Simulation summary

crystal	space group	theory	remark	formation energy from the elements [eV per atom]	experiment
ordered GaSe0.75S0.25	R3m, No. 160	PBE+D3(BJ)	-	-0.59	-
ordered Sb0.5P1.5In	P-6m2, No. 187	LDA	doubtful: it includes the strain energy of another functional's geometry	0.14	-
spinel Sn3N4	-	PBE	doubtful: it includes the strain energy of another functional's geometry	0.18	-
ordered Cd0.2Hg0.8Te	I-4m2, No. 119	PBE	-	-0.21	-
Cd2MnO4	Fmmm	PBE	doubtful: it includes the strain energy of another functional's geometry	-1.19	-
Ti2Ru4PtAl3	R3m, No. 160	LDA	-	-0.88	-
AgIn	Pm-3m, No. 221	r²SCAN	-	0.05	-
Sc2InGaS6	R3	LDA	-	-1.40	-
AgNiZr2F11	C2/m, No. 12	PBE+U	-	-3.38	-
hexagonal MnAs	-	LDA	doubtful: it includes the strain energy of another functional's geometry	-0.21	formation enthalpy = -56.91 kJ/mol (powder)
Na2PbSiO4	Pmmm	PBE+D3(BJ)	-	-1.53	-
Ge2Si3	R3m	MS2	doubtful: it includes the strain energy of another functional's geometry	0.04	-